DFT results

When neutral antisite Na on the Li sublattice (NaLi) in LiNa₂O₄Sb (P6̄m2) ((0001) biaxial strain ε = -1% (indexed on the ordered crystal's axes), 32 atoms per cell) is calculated with HSE06, the calculated gap between filled and empty levels is 0.000 eV.
When Bi substituting for Pb (BiPb) in F₂Pb (R3̄m) (25% Bi-doped, under -3% (111) epitaxial strain) is calculated with GGA-PBE, the net spin moment of the cell is 0.994 μB and the largest spin moment on one atom is 0.397 μB.
We ran GGA-PBE on the (110) surface of CaHF (F-43m) (11.5 Å film) and found that its calculated band gap is 3.90 eV.
In experiments on MnS (Fm-3m), the volume is 17.82 Å³/atom (diffraction). When rock-salt MnS is calculated with GGA-PBE (remark: not the ground state), the volume is 16.7 Å³ per atom.
In experiments on Al2O3 (phase not stated), the mean surface energy is 0.905 J/m² (face). When the (100) face of theta-Al₂O₃ (film thickness 5.8 Å) is calculated with MACE-MPA-0 (machine-learned potential), the surface energy is 0.58 J/m².
When Ag₂F₅Li₃ (Immm) is calculated with vdW-DF, the formation energy is -2.33 eV per atom.
When a (112̄0)-oriented slab of B₂Lu (t ≈ 10 Å, outermost Lu atoms replaced with Y) is calculated with LDA, the work function is 3.22 eV.
When V2MnGaO6 (R3) is calculated with GGA-PBEsol, the formation energy is -2.07 eV per atom.